First-principles data

Q: What does r2SCAN give for TiNiZn5 (space group P4/mmm) (+2.4% biaxial strain in the (001) plane)?
A: The unit-cell parameter a is 4.180 angstrom, the lattice constant c is 5.899 angstrom, the density is 6.985 g/cc, the average nearest-neighbour interatomic distance is 2.512 angstrom, the minimum first-shell coordination distance d_min of Zn is 2.443 angstrom and the maximum distance from Zn to its first-shell neighbors is 2.955 angstrom.

Task: estimate the PBEsol result for orthorhombic MoRh2Co (space group Cmcm).
Answer: unit-cell parameter a 5.324 angstrom, b-axis length 9.227 angstrom, lattice constant c 4.221 angstrom, density 11.55 g/cc and average nearest-neighbour interatomic distance 2.590 angstrom

Q: What does r2SCAN give for trigonal Hg5ZnSe5Te (space group P3) ((0001) biaxial strain, ε = +1%)?
A: The unit-cell parameter a is 7.614 angstrom, the lattice constant c is 7.091 angstrom, the density is 7.420 g/cc, the average nearest-neighbour interatomic distance is 2.618 angstrom, the minimum first-shell coordination distance d_min of Zn is 2.489 angstrom and the maximum distance from Zn to its first-shell neighbors is 2.495 angstrom.

Q: What does r2SCAN give for rhombohedral HfZr6N7 (space group R-3m) (at 12 GPa)?
A: The unit-cell parameter a is 3.188 angstrom, the lattice constant c is 54.90 angstrom, the density is 8.496 g/cc, the average nearest-neighbour interatomic distance is 2.250 angstrom, the minimum first-shell coordination distance d_min of Hf is 2.219 angstrom and the maximum distance from Hf to its first-shell neighbors is 2.219 angstrom.

Q: What does r2SCAN give for orthorhombic V2CrSi6 (space group C222) ((100) biaxial strain, ε = +2%)?
A: The unit-cell parameter a is 4.443 angstrom, the b-axis length is 7.947 angstrom, the lattice constant c is 6.427 angstrom, the density is 4.718 g/cc, the average nearest-neighbour interatomic distance is 2.491 angstrom and the minimum first-shell coordination distance d_min of Si is 2.482 angstrom.

Q: What does r2SCAN give for Sr2Rh2GeSi (space group P4mm) (-3% biaxial strain in the (001) plane)?
A: The unit-cell parameter a is 3.985 angstrom, the lattice constant c is 9.255 angstrom, the density is 5.442 g/cc, the average nearest-neighbour interatomic distance is 2.644 angstrom, the minimum first-shell coordination distance d_min of Rh is 2.337 angstrom and the maximum distance from Rh to its first-shell neighbors is 2.439 angstrom.

Task: estimate the r2SCAN result for orthorhombic bismuth niobate (BiNbO4) (space group Cmc2_1).
Answer: unit-cell parameter a 3.916 angstrom, b-axis length 15.09 angstrom, lattice constant c 5.636 angstrom, density 7.297 g/cc, average nearest-neighbour interatomic distance 2.013 angstrom and minimum first-shell coordination distance d_min of Nb 1.852 angstrom
In the lab, BiNbO4 (phase not stated) shows a density of 7.297 g/cm³ (from XRD lattice parameters).

Q: What does r2SCAN give for tetragonal SrRhAg2F8 (space group I-4m2) (at 2 GPa)?
A: The unit-cell parameter a is 5.459 angstrom, the lattice constant c is 10.73 angstrom, the density is 5.799 g/cc, the average nearest-neighbour interatomic distance is 2.197 angstrom, the minimum first-shell coordination distance d_min of Sr is 2.450 angstrom and the maximum distance from Sr to its first-shell neighbors is 2.450 angstrom.

Q: What does HSE06 give for monoclinic Al3GaBP5 (space group Cm) (under uniaxial strain of -1% in the [001] direction)?
A: The unit-cell parameter a is 19.52 angstrom, the b-axis length is 3.718 angstrom, the lattice constant c is 5.255 angstrom, the density is 2.859 g/cc, the average nearest-neighbour interatomic distance is 2.208 angstrom and the minimum first-shell coordination distance d_min of B is 1.982 angstrom.

Task: estimate the HSE06 result for monoclinic ordered Ga0.4Al0.6As0.2Sb0.8 (space group Cm) (under uniaxial strain of -2% in the [010] direction).
Answer: unit-cell parameter a 22.32 angstrom, b-axis length 4.206 angstrom, lattice constant c 6.109 angstrom, density 4.711 g/cc, average nearest-neighbour interatomic distance 2.575 angstrom and minimum first-shell coordination distance d_min of Sb 2.627 angstrom

Q: What does HSE06+D3 give for hexagonal W2MoSe6 (space group P-6m2) ((0001) biaxial strain, ε = +1.5%)?
A: The unit-cell parameter a is 3.314 angstrom, the lattice constant c is 20.16 angstrom, the density is 8.120 g/cc, the average nearest-neighbour interatomic distance is 2.522 angstrom, the minimum first-shell coordination distance d_min of W is 2.524 angstrom and the maximum distance from W to its first-shell neighbors is 2.524 angstrom.

Q: What does HSE06+D3 give for rhombohedral Bi2Se2Te (space group R3m) ((0001) biaxial strain, ε = +1%)?
A: The unit-cell parameter a is 4.252 angstrom, the lattice constant c is 29.70 angstrom, the density is 7.537 g/cc, the average nearest-neighbour interatomic distance is 2.969 angstrom, the minimum first-shell coordination distance d_min of Se is 2.871 angstrom and the maximum distance from Se to its first-shell neighbors is 3.102 angstrom.
Measurements on unstrained Bi2Se2Te (skippenite, R-3m) find a density of 7.94 g/cm³ (calculated from X-ray cell).

Q: What does r2SCAN give for trigonal Ga6P2AsSb3 (space group P3m1) ((0001) biaxial strain, ε = +1%)?
A: The unit-cell parameter a is 4.169 angstrom, the lattice constant c is 20.15 angstrom, the density is 5.040 g/cc, the average nearest-neighbour interatomic distance is 2.479 angstrom, the minimum first-shell coordination distance d_min of Ga is 2.354 angstrom and the maximum distance from Ga to its first-shell neighbors is 2.661 angstrom.

Task: estimate the r2SCAN result for MgTa3Fe8 (space group R3m).
Answer: unit-cell parameter a 4.838 angstrom, lattice constant c 23.74 angstrom, density 10.49 g/cc and average nearest-neighbour interatomic distance 2.552 angstrom

Task: estimate the r2SCAN result for tetragonal Ca3Fe2O5Cl2 (space group I4/mmm).
Answer: unit-cell parameter a 3.859 angstrom, lattice constant c 23.23 angstrom, density 3.676 g/cc and average nearest-neighbour interatomic distance 2.226 angstrom

Task: estimate the r²SCAN+D3(BJ) result for moncheite (platinum ditelluride).
Answer: unit-cell parameter a 4.041 angstrom, lattice constant c 5.244 angstrom, density 10.08 g/cc, average nearest-neighbour interatomic distance 2.700 angstrom and shortest interatomic distance involving Pt 2.700 angstrom
In the lab, PtTe2 (P-3m1) shows a = 4.025, c = 5.224 Å (trigonal 1T (CdI2 type), single crystal, X-ray diffraction) and a density of 10.16 g/cm³ (moncheite).

Task: estimate the PBEsol result for orthorhombic MnFeZn4 (space group Immm).
Answer: unit-cell parameter a 4.119 angstrom, b-axis length 5.242 angstrom, lattice constant c 7.175 angstrom, density 7.981 g/cc, average nearest-neighbour interatomic distance 2.464 angstrom and minimum first-shell coordination distance d_min of Zn 2.385 angstrom

Q: What does r2SCAN give for tetragonal Mg5NiIn (space group P4/mmm) ((001) biaxial strain, ε = +0.75%)?
A: The unit-cell parameter a is 4.506 angstrom, the lattice constant c is 7.034 angstrom, the density is 3.430 g/cc, the average nearest-neighbour interatomic distance is 2.781 angstrom, the minimum first-shell coordination distance d_min of In is 3.081 angstrom and the maximum distance from In to its first-shell neighbors is 3.186 angstrom.

Q: What does PBEsol give for Fe3CoPdNi (space group P3m1)?
A: The unit-cell parameter a is 4.024 angstrom, the lattice constant c is 4.997 angstrom, the density is 9.280 g/cc and the average nearest-neighbour interatomic distance is 2.403 angstrom.

Q: What does HSE06 give for hexagonal yttrium fluorosulfide?
A: The unit-cell parameter a is 4.037 angstrom, the lattice constant c is 16.75 angstrom, the density is 3.933 g/cc and the average nearest-neighbour interatomic distance is 2.534 angstrom.
In the lab, it shows a = 4.05, c = 16.51 Å (hexagonal β, powder, X-ray diffraction) and a density of 3.93 g/cm³ (hexagonal β, 293 K, directly measured, not X-ray, direct density measurement).

Q: What does HSE06 give for BaSr2MgSb2O (space group I4mm)?
A: The unit-cell parameter a is 4.973 angstrom, the lattice constant c is 17.08 angstrom, the density is 4.690 g/cc and the average nearest-neighbour interatomic distance is 2.709 angstrom.

Q: What does r2SCAN give for cubic Sr2AgBi (space group Fm-3m)?
A: The unit-cell parameter a is 8.024 angstrom, the density is 6.326 g/cc and the average nearest-neighbour interatomic distance is 3.475 angstrom.

Task: estimate the r²SCAN+rVV10 result for rhombohedral Ge2SiC (space group R-3m).
Answer: unit-cell parameter a 3.730 angstrom, lattice constant c 35.53 angstrom, density 4.315 g/cc, average nearest-neighbour interatomic distance 2.138 angstrom, minimum first-shell coordination distance d_min of Ge 1.939 angstrom and maximum distance from Ge to its first-shell neighbors 2.374 angstrom

Task: estimate the r2SCAN result for tetragonal ScPt6Ag (space group P4/mmm) ((001) biaxial strain, ε = -0.8%).
Answer: unit-cell parameter a 3.933 angstrom, lattice constant c 8.070 angstrom, density 17.60 g/cc, average nearest-neighbour interatomic distance 2.781 angstrom, minimum first-shell coordination distance d_min of Sc 2.781 angstrom and maximum distance from Sc to its first-shell neighbors 2.801 angstrom